First-principles data

When monoclinic RbAg3Se2 in C2/m, monoclinic is calculated with HSE06, the theoretical E_gap is 0.82 eV.
When triclinic Sr2CrN3 in P-1, triclinic is calculated with HSE06, the theoretical E_gap is 1.95 eV.
When LiZnInF6 in P42nm is calculated with HSE06, the theoretical E_gap is 6.54 eV.
We ran r2SCAN on hexagonal Hf4ZnInC2 in P-6m2, hexagonal and found that its theoretical E_gap is 0.00 eV.
We ran r2SCAN+rVV10 on rhombohedral Na4RaSb2 in R-3m, rhombohedral and found that its theoretical E_gap is 1.22 eV.
We ran r2SCAN on Zr2Fe2Al in Immm and found that its theoretical E_gap is 0.00 eV.
When hexagonal TmHBrCl in P6_3mc, hexagonal is calculated with r2SCAN+rVV10 (remark: 4f levels left out), the theoretical E_gap is 4.49 eV.
We ran HSE06 on monoclinic Ba3Sc2Sb4 in C2/m, monoclinic and found that its theoretical E_gap is 0.36 eV.
We ran HSE06 on CsK2AsF6 in P21/c and found that its theoretical E_gap is 5.79 eV.
We ran HSE06 on monoclinic BaLaF5 in C2/c, monoclinic and found that its theoretical E_gap is 9.27 eV.
When monoclinic IrH7F12 in C2/m, monoclinic is calculated with r2SCAN+rVV10, the theoretical E_gap is 0.56 eV.
When cubic MgCoRhGe in F-43m, cubic is calculated with HSE06, the theoretical E_gap is 0.00 eV.
Experimentally, MgSc2Se4 (Fd-3m) has an optical gap of 2.3 eV (a weak edge, below a stronger one near 2.8 eV, at 295 K, from a Tauc plot of absorption, on a powder). When spinel magnesium scandium selenide is calculated with HSE06, the theoretical E_gap is 2.03 eV.
When monoclinic La4Ni2Au in Cc, monoclinic is calculated with r2SCAN, the theoretical E_gap is 0.00 eV.
In the lab, Li2O (Fm-3m) shows a band gap of 8.0 eV. We ran GW (G0W0@r2SCAN) on cubic dilithium oxide in Fm-3m, cubic and found that its theoretical E_gap is 8.20 eV.
When triclinic C14H24N6O12S2Zn in P-1, triclinic is calculated with HSE06, the theoretical E_gap is 3.12 eV.
We ran HSE06 on NaLiPuCl5 in C2/c and found that its theoretical E_gap is 3.51 eV.
When La3AmO7 in Cmcm is calculated with HSE06, the theoretical E_gap is 2.53 eV.
When Mg4Sn3 in Immm is calculated with r2SCAN, the theoretical E_gap is 0.00 eV.
We ran HSE06 on monoclinic Tl2Cd2TeO6 in C2/m, monoclinic and found that its theoretical E_gap is 2.14 eV.
We ran r2SCAN on tetragonal Mg4Ag4Zn3 in I4/mmm, tetragonal and found that its theoretical E_gap is 0.00 eV.
We ran r2SCAN on tetragonal ScNiGaN in P4/nmm, tetragonal and found that its theoretical E_gap is 0.00 eV.
We ran r2SCAN on hexagonal WFeP2 in P6_3/mmc, hexagonal and found that its theoretical E_gap is 0.00 eV.
When monoclinic K2TiSnCl8 in P2/m, monoclinic is calculated with r2SCAN+rVV10, the theoretical E_gap is 0.71 eV.
When tetragonal V2RhAl2 in I4/mmm, tetragonal is calculated with r2SCAN, the theoretical E_gap is 0.00 eV.
We ran HSE06 on orthorhombic K3InSb2 in Ibam, orthorhombic and found that its theoretical E_gap is 1.45 eV.
We ran HSE06 on K3Na2SnP3 in Cmce and found that its theoretical E_gap is 1.83 eV.
When cubic CoIr3 in Pm-3m, cubic is calculated with HSE06, the theoretical E_gap is 0.00 eV.
When tetragonal Sr4SiP4 in P4_2/nmc, tetragonal is calculated with HSE06, the theoretical E_gap is 1.23 eV.
When CoCr3(PO4)6 in P1 is calculated with HSE06, the theoretical E_gap is 0.22 eV.
We ran HSE06 on trigonal Ce2GeCl2 in P-3m1, trigonal and found that its theoretical E_gap is 0.63 eV.
When TlErSnCl6 in P312 is calculated with r2SCAN+rVV10 (remark: 4f levels left out), the theoretical E_gap is 3.98 eV.